First-principles data

Se substituting for O (site 4 of 4) in NaFeSO4F (space group P-1) (1 in 16) was studied in DFT (r2SCAN), where its theoretical largest spacing between adjacent energy levels near the Fermi level equals 1.248 eV and its theoretical E_gap (HOMO-LUMO) equals 1.248 eV.

Within hybrid DFT (HSE06), a tellurium-on-sulfur substitution (Te(S)) (3-fold site) in NaH2S2O4 (space group C2) (site fraction 1/8) is found to have a theoretical largest spacing between adjacent energy levels near the Fermi level of 3.655 eV and a theoretical E_gap (HOMO-LUMO) of 3.655 eV.

A neutral vacancy on the selenium sublattice (V(Se)) (next to 6 Sn) in SrSn2Se3 (space group P-3m1) (supercell of 24 atoms) was studied in TASK, where its theoretical largest spacing between adjacent energy levels near the Fermi level equals 1.400 eV and its theoretical E_gap (HOMO-LUMO) equals 1.400 eV.

A gallium-on-tin substitution (Ga(Sn)) in TlSnCl3 (space group R3c) (site fraction 1/6) was studied in DFT (r2SCAN) (remark: doubtful: the moment doesn't fit the electron count, so bands are partly filled on this k-mesh), where its theoretical largest spacing between adjacent energy levels near the Fermi level equals 0.918 eV and its theoretical E_gap (HOMO-LUMO) equals 0.000 eV.

beta-SnB4O7 was studied in hybrid DFT (HSE06), where its theoretical largest spacing between adjacent energy levels near the Fermi level equals 4.791 eV and its theoretical E_gap (HOMO-LUMO) equals 4.791 eV.

Within PBEsol+D3(BJ), an antimony-on-selenium substitution (Sb(Se)) (6-fold site) in Rb2BaSn2Se4 (space group C2/m) (site fraction 1/12) is found to have a theoretical largest spacing between adjacent energy levels near the Fermi level of 0.460 eV and a theoretical E_gap (HOMO-LUMO) of 0.000 eV.

Within DSH, a neutral Zn vacancy (site 4 of 4) in Cd2Zn4S3Se3 (space group P3m1) (48-atom cell) is found to have a theoretical largest spacing between adjacent energy levels near the Fermi level of 1.767 eV, a theoretical E_gap (HOMO-LUMO) of 0.000 eV, a net spin magnetic moment per cell of 0.000 μB and a maximum local spin moment of 0.055 μB.

Neutral zinc on the mercury site (Zn(Hg)) (site 1 of 3) in CdHg3ZnSe5 (space group Imm2) (supercell of 30 atoms) was studied in hybrid DFT (HSE06), where its theoretical largest spacing between adjacent energy levels near the Fermi level equals 0.649 eV and its theoretical E_gap (HOMO-LUMO) equals 0.649 eV.

Within hybrid DFT (HSE06), an aluminum-on-mercury substitution (Al(Hg)) (site 1 of 2) in Hg2Zn3Te5 (space group Cm) (site fraction 1/6) is found to have a theoretical largest spacing between adjacent energy levels near the Fermi level of 0.801 eV and a theoretical E_gap (HOMO-LUMO) of 0.000 eV.

Within DD-RSH-CAM, RbYTl2Cl6 (space group R3) is found to have a theoretical largest spacing between adjacent energy levels near the Fermi level of 6.933 eV and a theoretical E_gap (HOMO-LUMO) of 6.933 eV.

When TaNO (P21/c) is measured, the band gap is 2.4 eV (powder, diffuse reflectance). β-TaNO was studied in hybrid DFT (HSE06), where its theoretical largest spacing between adjacent energy levels near the Fermi level equals 3.170 eV and its theoretical E_gap (HOMO-LUMO) equals 3.170 eV.

A zinc-on-thallium substitution (Zn(Tl)) (site 1 of 2) in RbScTl2Cl6 (space group R3) (25% Zn doping) was studied in HLE17, where its theoretical largest spacing between adjacent energy levels near the Fermi level equals 2.251 eV and its theoretical E_gap (HOMO-LUMO) equals 0.748 eV.

In the lab, undoped ZrW2O8 (P213) shows a band gap of 4.0 eV (powder). F substituting for O (site 4 of 6) in ZrW2O8 (space group Pmn21) (1 in 32) was studied in hybrid DFT (HSE06), where its theoretical largest spacing between adjacent energy levels near the Fermi level equals 3.589 eV, its theoretical E_gap (HOMO-LUMO) equals 1.264 eV, its net spin magnetic moment per cell equals 1 μB and its maximum local spin moment equals 0.410 μB.

A beryllium-on-nitrogen substitution (Be(N)) (site 1 of 2) in IrN2 (space group P21/c) (site fraction 1/24) was studied in DFT (r2SCAN), where its theoretical largest spacing between adjacent energy levels near the Fermi level equals 0.257 eV and its theoretical E_gap (HOMO-LUMO) equals 0.000 eV.

In the lab, undoped AgGaTe2 (chalcopyrite, I-42d) shows a band gap of 1.32 eV (direct). A sodium-on-silver substitution (Na(Ag)) in chalcopyrite AgGaTe2 (site fraction 1/8) was studied in AK13, where its theoretical largest spacing between adjacent energy levels near the Fermi level equals 1.165 eV and its theoretical E_gap (HOMO-LUMO) equals 1.165 eV.

Within hybrid DFT (HSE06), Ag8Hg4Ge4PS15 (space group Cm) (remark: doubtful) is found to have a theoretical largest spacing between adjacent energy levels near the Fermi level of 0.690 eV.

Measurements on Te (P3121) find a band gap of 0.33 eV. Te (space group P3121) was studied in DFT-LDA, where its theoretical largest spacing between adjacent energy levels near the Fermi level equals 0.267 eV and its theoretical E_gap (HOMO-LUMO) equals 0.267 eV.

Ge substituting for B in NaBC (space group P-6m2) (1 in 12) was studied in DFT (PBEsol), where its theoretical largest spacing between adjacent energy levels near the Fermi level equals 0.357 eV and its theoretical E_gap (HOMO-LUMO) equals 0.000 eV.

Within LDA+U, MgZrSi2O7 (space group C2) is found to have a theoretical largest spacing between adjacent energy levels near the Fermi level of 4.397 eV and a theoretical E_gap (HOMO-LUMO) of 4.397 eV.

Within HISS, a chlorine-on-oxygen substitution (Cl(O)) in CsCoC4O4 (space group I-4) (site fraction 1/16) is found to have a theoretical largest spacing between adjacent energy levels near the Fermi level of 2.954 eV, a theoretical E_gap (HOMO-LUMO) of 2.954 eV, a net spin magnetic moment per cell of 1 μB and a maximum local spin moment of 0.592 μB.

Within PBEsol+D3(BJ), neutral interstitial fluorine (F(i)) in Na2SnF6 (space group P42/mnm) (supercell of 36 atoms) is found to have a theoretical largest spacing between adjacent energy levels near the Fermi level of 3.582 eV and a theoretical E_gap (HOMO-LUMO) of 1.154 eV.

As substituting for S (site 1 of 2) in AuAgS4 (space group P2/c) (1 in 16) was studied in hybrid DFT (HSE06), where its theoretical largest spacing between adjacent energy levels near the Fermi level equals 0.374 eV and its theoretical E_gap (HOMO-LUMO) equals 0.000 eV.

A phosphorus-on-nitrogen substitution (P(N)) (5-fold site) in hexagonal Mg3BN3 (site fraction 1/24) was studied in DD-PBE0, where its theoretical largest spacing between adjacent energy levels near the Fermi level equals 2.407 eV and its theoretical E_gap (HOMO-LUMO) equals 2.407 eV.

In the lab, undoped MgO (rock salt, Fm-3m) shows a band gap of 7.83 eV. Within AM05, a chlorine-on-oxygen substitution (Cl(O)) (site 4 of 6) in MgO (space group P3m1) (site fraction 1/24) is found to have a theoretical largest spacing between adjacent energy levels near the Fermi level of 3.256 eV and a theoretical E_gap (HOMO-LUMO) of 0.000 eV.

A neutral vacancy on the selenium sublattice (V(Se)) (site 1 of 7) in Cd6HgSe7 (space group R3m) (supercell of 42 atoms) was studied in DFT (PBEsol), where its theoretical largest spacing between adjacent energy levels near the Fermi level equals 0.516 eV and its theoretical E_gap (HOMO-LUMO) equals 0.516 eV.

Within hybrid DFT (HSE06), a selenium-on-oxygen substitution (Se(O)) (site 1 of 3) in monoclinic CaGe2O5 (site fraction 1/20) is found to have a theoretical largest spacing between adjacent energy levels near the Fermi level of 3.216 eV and a theoretical E_gap (HOMO-LUMO) of 3.216 eV.

As measured, undoped MgSiO3 (enstatite, Pbca) has a band gap of 8.8 eV (300 K, normal-incidence specular reflectance). A germanium-on-magnesium substitution (Ge(Mg)) in bridgmanite (MgSiO3) (site fraction 1/8) was studied in hybrid DFT (HSE06), where its theoretical largest spacing between adjacent energy levels near the Fermi level equals 5.201 eV and its theoretical E_gap (HOMO-LUMO) equals 5.201 eV.

Neutral interstitial fluorine (F(i)) in elpasolite-type K2LiFeF6 (supercell of 30 atoms) was studied in GW (G0W0 from r2SCAN) (remark: doubtful), where its theoretical largest spacing between adjacent energy levels near the Fermi level equals 2.259 eV.

Within hybrid DFT (HSE06), a neutral vacancy on the phosphorus sublattice (v(P)) in VPO4F (space group P-1) (supercell of 28 atoms) (remark: doubtful) is found to have a theoretical largest spacing between adjacent energy levels near the Fermi level of 1.480 eV.

In experiments on PbHfO3 (perovskite, Pbam), the band gap is 3.4 eV (optical measurement). PbHfO3 (space group R3c) was studied in hybrid DFT (HSE06), where its theoretical largest spacing between adjacent energy levels near the Fermi level equals 4.163 eV and its theoretical E_gap (HOMO-LUMO) equals 4.163 eV.

Within hybrid DFT (HSE06), a neutral Sr vacancy in NaSr3TaO6 (space group R-3c) (44-atom cell) is found to have a theoretical largest spacing between adjacent energy levels near the Fermi level of 3.960 eV, a theoretical E_gap (HOMO-LUMO) of 0.947 eV, a net spin magnetic moment per cell of 2 μB and a maximum local spin moment of 0.671 μB.

Within hybrid DFT (HSE06), a neutral Nb-on-Ta antisite (site 1 of 2) in Ta2NbVO10 (space group Amm2) (28-atom cell) is found to have a theoretical largest spacing between adjacent energy levels near the Fermi level of 3.441 eV and a theoretical E_gap (HOMO-LUMO) of 3.441 eV.